Computed values

compound, symmetry, case, functional, remark, result, lab value
hexagonal HfV3B8, P6/mmm, -, DFT (r2SCAN), -, enthalpy of formation -0.82 eV/atom, -
rhombohedral SrBi2S4, R-3m, -, r2SCAN+rVV10, -, mass density 5.670 g/cm³; average distance from each atom to its closest neighbor 2.828 Å; cell length a 4.091 Å; unit cell dimension c 38.42 Å; average of the 6 shortest interatomic distances from the Sr site 2.951 Å, -
rhombohedral Au3SbSeTe3, R3m, -, DFT (PBEsol), -, density of electronic states g(E) within roughly 0.2 eV on either side of the Fermi level 0.587 states/eV per atom; VRH shear modulus G 24.81 GPa; Young's modulus E in the Hill approximation 65.21 GPa; elastic stiffness c11 102.9 GPa; elastic stiffness c12 51.58 GPa; elastic stiffness c13 35.96 GPa, -
monoclinic Ba3MoO6, C2/m, (010) in-plane biaxial strain of +2%, r2SCAN+D3(BJ), -, "E_strained − E_unstrained 6.618 meV per atom; average in-plane normal stress (+ tensile, − compressive) 3.062 GPa", -
Al3Bi2SbO6, C2/m, -, DFT (r2SCAN), -, computed electronic band gap 0.00 eV, -
BaCu2GeSe4, I222, -0.75% biaxial strain in the (001) plane, PET-MAD-S 1.6+D3(BJ) (machine-learned potential), without LO-TO splitting, highest-frequency Γ mode without LO–TO splitting 276 cm^-1, -
monoclinic Sn2GeSeS2, Cm, -, DFT (PBEsol), -, enthalpy of formation -0.39 eV/atom, -
beta-white phosphorus, -, under 1 GPa, r2SCAN+D3(BJ), -, lowest ω_opt(Γ) (< 0 if imaginary) 25.80 cm^-1, -
cubic HfIrSn, F-43m, -, PET-OMat-S (machine-learned potential), without LO-TO splitting, highest-frequency Γ mode without LO–TO splitting 143 cm^-1, -
SrSnF6, P312, -, DFT (r2SCAN), -, lowest ω_opt(Γ) (< 0 if imaginary) 55.93 cm^-1; mean electronic dielectric constant ε∞ 1.974; isotropically averaged refractive index n(λ → ∞) 1.405; refractive index difference ne − no 0.021, -
B2 VRu, Pm-3m, (111) in-plane biaxial strain of -1%, rSCAN, -, V/N 13.2 A^3/atom, unstrained VRu (Pm-3m): volume = 13.37 Å³/atom (diffraction)
tetragonal PdPtNi8, P4/m, -, DFT (PBEsol), -, ΔH_mix relative to PtNi4 (I4/m) and PdNi4 (I4/m) 0.276 meV per atom; ν_VRH 0.318; polycrystalline P-wave velocity 5.623 km/s; transverse elastic wave velocity in the polycrystal 2.905 km/s; Debye temperature from elastic wave velocities 430.7 K, -
orthorhombic ordered AlP0.6As0.4, Imm2, -, GFN1-xTB (tight binding), without LO-TO splitting, highest-frequency Γ mode without LO–TO splitting 415 cm^-1, -
orthorhombic ordered Mg0.75Hg0.25O, Cmmm, -, SevenNet-l3i5 (machine-learned potential), without LO-TO splitting, highest-frequency Γ mode without LO–TO splitting 557 cm^-1, -
BiAlPAs, P-4m2, -, DFT (r2SCAN), -, enthalpy of formation -0.07 eV/atom, -
cubic Ni3AgN, Pm-3m, (001) in-plane biaxial strain of +3%, DFT (r2SCAN), -, V/N 11.3 A^3/atom, -